First-principles data

r2SCAN+D3(BJ) run on C4H16Cl4FeN2 [P21/c], at 1 GPa finished: volume = 10 Å³/atom; vs measured: C4H16Cl4FeN2 (P21/c) at ambient pressure: volume 11.92 Å³/atom (173 K, diffraction)
DFT (PBEsol) run on In3Ga3PSb5 [Pm] finished: volume = 30 Å³/atom
r2SCAN+D3(BJ) run on Hf2ZrSnS8 [P-1], chemically ordered, C2/m finished: volume = 23 Å³/atom
DFT (PBEsol) run on FeCoNi2 [Pmm2] finished: volume = 11 Å³/atom
PET-OMat-S (machine-learned potential) run on Fe2C [I4/mcm], P = 8 GPa finished: volume = 8 Å³/atom
B1WC run on AgBC4N4 [P-43m], P = 1.5 GPa finished: volume = 18 Å³/atom
DFT (PBEsol) run on CdAs2 [I4122], biaxial ε∥ = -0.8%, (100) plane finished: volume = 24 Å³/atom
hybrid DFT (HSE06) run on Rh6Pt [C2/m] finished: volume = 14 Å³/atom
DFT (r2SCAN) run on Ti5Al [Cmmm], biaxial ε∥ = +1.6%, (001) plane finished: volume = 17 Å³/atom
DFT (r2SCAN) run on TiWAlC [P-6m2], +0.5% uniaxial strain parallel to [1-100] finished: volume = 13 Å³/atom
MACE-MPA-0 (machine-learned potential) run on Fe5CoNi [R3m] finished: volume = 12 Å³/atom
DFT (r2SCAN) run on AuAlTi2O6 [P4/mmm], P = 6 GPa finished: volume = 11 Å³/atom
DFT (PBEsol) run on Co2PtSiO4 [Fmm2] (remark: doubtful: it relaxed to a cell whose proportions differ from the given one's by over 8%) finished: volume = 12 Å³/atom
DFT (PBEsol) run on Sc2NbB6 [P6/mmm] finished: volume = 9 Å³/atom
r2SCAN+rVV10 run on Mn3Ga2Si [Cmmm] finished: volume = 13 Å³/atom
SevenNet-l3i5 (machine-learned potential) run on MgBi2O4 [C2/m], P = 4.5 GPa finished: volume = 14 Å³/atom
DFT (r2SCAN) run on 21H-SiC [P3m1] finished: volume = 10 Å³/atom; vs measured: SiC (R3m): volume 10.33 Å³/atom (diffraction)
rev-vdW-DF2 run on Nb3S4Se2 [P3m1] finished: volume = 21 Å³/atom
DFT (PBEsol) run on Co2HfSi2 [I4/mmm], +3% uniaxial strain parallel to [110] finished: volume = 13 Å³/atom
DFT (PBEsol) run on Zn2AlPN4 [I-4] finished: volume = 10 Å³/atom
DFT (PBEsol) run on AlB2-type VB2 [P6/mmm], -0.8% biaxial strain in the (0001) plane finished: volume = 8 Å³/atom; vs measured: unstrained VB2 (P6/mmm): volume 7.93 Å³/atom (295 K, diffraction)
MACE-MPA-0 (machine-learned potential) run on Zn3Al3Si2TaO14 [P321] finished: volume = 11 Å³/atom
PET-MAD-S 1.6 (machine-learned potential) run on In7Bi3As2Sb2 [R3m] finished: volume = 34 Å³/atom
DFT (PBEsol) run on inverse Heusler Fe2CoSi [F-43m] finished: volume = 11 Å³/atom
DFT (PBEsol) run on MoRh [P4/mmm], -0.8% biaxial strain in the (001) plane finished: volume = 14 Å³/atom
HSE06+D3(BJ) run on C5H13N3O3 [P-1], -1% biaxial strain in the (001) plane finished: volume = 9 Å³/atom; vs measured: unstrained C5H13N3O3 (P-1): volume 9.02 Å³/atom (120 K, diffraction)
hybrid DFT (HSE06) run on CrMoAs2 [Pmc21], P = 4 GPa finished: volume = 14 Å³/atom
PET-OMat-S (machine-learned potential) run on V2RuNi3 [P4/mmm] finished: volume = 12 Å³/atom
SevenNet-l3i5 (machine-learned potential) run on ordered HfTe0.5Se0.5 [P-6m2] finished: volume = 21 Å³/atom
PET-OMat-S (machine-learned potential) run on Sr2CoWO6 [Fm-3m] finished: volume = 13 Å³/atom; vs measured: Sr2CoWO6 (P21/c): volume 12.39 Å³/atom (diffraction)
hybrid DFT (HSE06) run on Fr2PtF6 [Fm-3m] finished: volume = 23 Å³/atom
MACE-MPA-0 (machine-learned potential) run on Ge2Si11C [Imm2], at 3 GPa finished: volume = 19 Å³/atom